First-principles data

cubic MgTi3N4 (No. 221) was studied in r²SCAN+rVV10, where its formation energy equals -1.84 eV/atom.
monoclinic Ba2LaTaO6 (No. 12) was studied in r²SCAN, where its formation energy equals -3.38 eV/atom.
Within HSE, AgBSe2 (I-42d) is found to have a formation energy of -0.15 eV/atom.
ordered inverse spinel Li2FeCl4 was studied in r²SCAN+U+rVV10, where its formation energy equals -1.71 eV/atom.
triclinic Cu8Ir(BC2N2)(BC4N4)7(CN)N (No. 1) was studied in r²SCAN, where its formation energy equals 0.26 eV/atom.
Within vdW-DF-cx, Zr2TaTe6 (C2/m) is found to have a formation energy of -0.69 eV/atom.
rhombohedral Mg3Al2Se6 (No. 146) was studied in r²SCAN+rVV10, where its formation energy equals -1.22 eV/atom.
Within r²SCAN, orthorhombic ZrPtSi (No. 62) is found to have a formation energy of -1.24 eV/atom.
tetragonal ThOs2Ge2 (No. 139) was studied in GGA-PBEsol, where its formation energy equals -0.45 eV/atom.
monoclinic Ba3CuAg (No. 11) was studied in r²SCAN+rVV10, where its formation energy equals -0.05 eV/atom.
tetragonal Mg2Cd3TeS4 (No. 119) was studied in r²SCAN, where its formation energy equals -1.07 eV/atom.
Within r²SCAN+rVV10, AuGeTe (Pca21) is found to have a formation energy of -0.03 eV/atom.
orthorhombic WFeP (No. 62) was studied in GGA-PBEsol, where its formation energy equals -0.57 eV/atom.
orthorhombic Na2CdTe2 (No. 72) was studied in r²SCAN+rVV10, where its formation energy equals -0.86 eV/atom.
Within r²SCAN, CrWO4 (Cmmm) is found to have a formation energy of -2.31 eV/atom.
orthorhombic PbGeS2 (No. 26) was studied in r²SCAN+rVV10, where its formation energy equals -0.48 eV/atom.
CuAsTe (Pnma) was studied in r²SCAN+rVV10, where its formation energy equals -0.05 eV/atom.
orthorhombic BaV2O6 (No. 21) was studied in r²SCAN+rVV10, where its formation energy equals -2.87 eV/atom. In the lab, BaV2O6 (C222) shows a formation enthalpy of -2282 kJ/mol (298 K).
rhombohedral PbSnTeSe (No. 160) was studied in r²SCAN+rVV10, where its formation energy equals -0.46 eV/atom.
Ba2Mg17 (R-3m) was studied in r²SCAN, where its formation energy equals -0.07 eV/atom.
Within r²SCAN, orthorhombic TaW (No. 65) is found to have a formation energy of -0.06 eV/atom.
Within r²SCAN, triclinic Ta48S24Cl (No. 2) (spin polarization neglected) is found to have a formation energy of -0.64 eV/atom.
Within r²SCAN, TiSn7O16 (Immm) is found to have a formation energy of -2.04 eV/atom.
Within r²SCAN, hexagonal TmRu3B2 (No. 191) is found to have a formation energy of -0.53 eV/atom.
orthorhombic CaMg3O4 (No. 65) was studied in r²SCAN, where its formation energy equals -2.94 eV/atom.
monoclinic La2PdCu5 (No. 11) was studied in r²SCAN, where its formation energy equals -0.27 eV/atom.
orthorhombic Pd4ZnSi (No. 26) was studied in r²SCAN, where its formation energy equals -0.58 eV/atom.
Within r²SCAN, orthorhombic Ca2GaSi (No. 38) is found to have a formation energy of -0.60 eV/atom.
orthorhombic InAsO3 (No. 62) was studied in HSE, where its formation energy equals -1.35 eV/atom.
monoclinic Pb2GeTe2Se2 (No. 11) was studied in r²SCAN+rVV10, where its formation energy equals -0.37 eV/atom.
hexagonal Y3Rh2Cd3 (No. 189) was studied in r²SCAN, where its formation energy equals -0.61 eV/atom.
Zr2Cu (I4/mmm) was studied in r²SCAN, where its formation energy equals -0.13 eV/atom. Experimentally, it has a formation enthalpy of -0.1135 eV/atom (high-temperature calorimetry).